Computed values

[DFT (LDA)] SnO, 2D sheet: wavenumber of the lowest-lying optical phonon at the Brillouin zone centre (negative if imaginary) = 112.6 cm⁻¹
[PET-OMat-S (machine-learned potential)] InAlAsSb [#25], lattice fixed to that of GaAlAsSb: K0 = 76 GPa
[DFT (PBEsol)] LaSc2S4Cl [P4/mmm]: computed Eg = 0.68 eV
[DFT (PBE)] Nb₂C [#164], at a pressure of 6 GPa: DOS within ~0.2 eV of EF = 0.458 states/eV per atom, Fermi velocity averaged over the Fermi surface = 3.019 10⁵ m/s, intraband plasma frequency ωp (E ∥ ab) = 3.076 eV, direction-averaged ρλ = 20.60 10⁻¹⁶ Ω m², resistivity–mean free path product in the basal plane = 20.78 10⁻¹⁶ Ω m², product of resistivity and electron mean free path along the c direction = 20.25 10⁻¹⁶ Ω m²
[DFT (PBEsol)] NbFeCo3Cu3 [P-4m2], -1.2% uniaxial strain along [001]: volume per atom = 11.5 Å³/atom
[PET-OMat-S (machine-learned potential)] YSc2GaN4 [I4/mmm]: K0 = 176 GPa
[DFT (PBEsol)] Cd₄ZnHgTe₆ [#6], +2.25% uniaxial deformation along [010], cell otherwise fixed: strain energy = 3.271 meV per atom, uniaxial stress σ (positive in tension) = 1.423 GPa
[DFT (LDA)] Hf₂ZrTiO₈ [#25]: computed minimum vertical band gap = 2.301 eV
[DFT (PBE)] La₂Pb [#194]: volume per atom = 33.3 Å³/atom
[RPBE+D3] KNaH₂ [#123], shear strain of +4.5% between the [110] and [001] directions: wavenumber of the lowest-lying optical phonon at the Brillouin zone centre (negative if imaginary) = -149.6 cm⁻¹
[GLLB-SC] Pb₄SSe₃ [#25] (remark: doubtful): conduction-band effective mass = 0.19 m_e
[DFT (r2SCAN)] GeSi₃ [#10], +1.6% biaxial strain parallel to (001) (remark: without LO-TO splitting): highest-frequency Γ mode without LO–TO splitting = 494 cm⁻¹; vs lab value: Si0.75Ge0.25 (diamond-type random alloy, Fd-3m): highest zone-centre phonon 502 cm⁻¹ (film, 300 K, Raman scattering)
[DFT (PBE)] rhombohedral LaFeO3 [R-3c]: density = 6.853 g/cc, average nearest-neighbor distance = 2.067 Å, cell length a = 5.535 Å, c-axis length = 13.30 Å, mean bond length between the Fe site and its 6 nearest neighbours = 1.969 Å; vs lab value: LaFeO3 (orthorhombic perovskite, Pbnm, Pnma): density 6.705 g/cm³ (powder, XRD Rietveld refinement)
[MACE-MPA-0 (machine-learned potential)] CuSn₄ [#68], -1.5% biaxial strain parallel to (010): strain energy = 2.723 meV per atom, ⟨σ∥⟩ (tension positive) = -1.198 GPa
[DFT (PBEsol)] WReO₆, 2D sheet (remark: doubtful): DOS within ~0.2 eV of EF = 0.270 states/eV per atom
[DFT (PBEsol)] NaBiZr2O6 [R3], -1% biaxial strain in the (10-10) plane: ε(0) = 32.7
[PET-MAD-S 1.6 (machine-learned potential)] MgCdSnGeO₆ [#146], uniaxially strained by -2% along [11̄00]: strain energy = 3.777 meV per atom, uniaxial stress σ (positive in tension) = -5.504 GPa
[DFT (LDA)] Ca₆SiGeN₂ [#225]: Poisson's ratio (Voigt–Reuss–Hill average) = 0.231, aggregate compressional wave velocity VP = 6.530 km/s, transverse wave speed cT in a polycrystalline solid = 3.862 km/s, θD from elastic constants = 464.2 K
[DFT (PBEsol)] Ta2AsP [P-6m2]: formation enthalpy = -0.81 eV per atom
[r2SCAN+rVV10+SOC] Ga2AlN3 [Imm2]: volume per atom = 11.0 Å³/atom
[hybrid DFT (HSE06)] 2H-CuAlO₂ [#194]: computed minimum vertical band gap = 4.066 eV
[PET-MAD-S 1.6 (machine-learned potential)] LiInTe2 [P3m1], +0.75% biaxial strain in the (0001) plane: volume per atom = 33.2 Å³/atom
[DFT (PBE)] ilmenite-type MgGeO₃ [#148]: volume per atom = 10.1 Å³/atom; vs lab value: volume 9.67 Å³/atom (diffraction)
[DFT (r2SCAN)] Hf₂TiNiSi₄ [#6]: cell length a = 4.967 Å, b = 3.719 Å, c-axis length = 6.914 Å, density = 7.585 g/cc, average nearest-neighbor distance = 2.449 Å, lattice parameter β (conventional cell) = 99.20 degrees